Computed values

Task: estimate the r2SCAN+rVV10 result for Au₂ZnBr₄ [No. 46].
Answer: ΔEf -0.43 eV atom⁻¹

Q: What does r²SCAN give for Cd₂Ba₂OS₃ [No. 26]?
A: The ΔEf is -1.72 eV atom⁻¹.

Q: What does r2SCAN+rVV10 give for SrRa₂I₆ [No. 71]?
A: The static εr is 7.9.

Q: What does GGA-PBEsol give for RbAuZn2 [R-3m]?
A: The intrinsic resistivity at 300 K is 16.0 μΩ cm.

Task: estimate the GGA-PBEsol result for Ni3N [R-3c].
Answer: electrical resistivity of a square nanowire 8 nm wide at room temperature 33.1 μΩ cm

Task: estimate the r²SCAN result for TaTmBa₂O₆ [No. 87].
Answer: mass density 8.08 g/cm³

Task: estimate the DD-RSH-CAM with spin-orbit coupling result for AgRbTe [No. 194].
Answer: calculated band-gap energy 1.67 eV

Task: estimate the r²SCAN result for PtSrP [No. 187] (wavelength: 633, thickness: 10).
Answer: plasma energy (minimum over polarisation directions) 1.52 eV, optical transmission window width above the lowest-energy plasmon 0.00 eV, power reflection coefficient at 633 nm 59 %, plasmonic quality factor −ε1/ε2 at 633 nm 0.99, L* 80 and CIELAB red–green component 0.00

In the lab, SbI3 (R-3) shows a highest zone-centre phonon of 177 cm⁻¹ (powder, Au mode, dispersed in Nujol, infrared absorption).
Task: estimate the r2SCAN+rVV10 result for rhombohedral antimony triiodide [No. 148] (remark: without LO-TO splitting).
Answer: maximum zone-center phonon frequency (no LO-TO splitting) 166 cm-1

Experimentally, ZrTe (P-6m2) has a volume of 23.68 Å³/atom (diffraction).
Task: estimate the r2SCAN+rVV10 result for zirconium monotelluride [No. 129].
Answer: mean atomic volume 25.3 Å3/atom

Experimentally, TiO2 (anatase, I41/amd) has a band gap of 3.2 eV.
Task: estimate the HSE result for TiO2 [Pmmn].
Answer: calculated band-gap energy 4.66 eV

Q: What does HSE06+D3 give for 3R-ScAgO₂?
A: The calculated minimum vertical gap between the valence and conduction bands is 4.09 eV, the mass density is 5.71 g/cm³ and the energy relative to the most stable decomposition products is -13 meV/atom.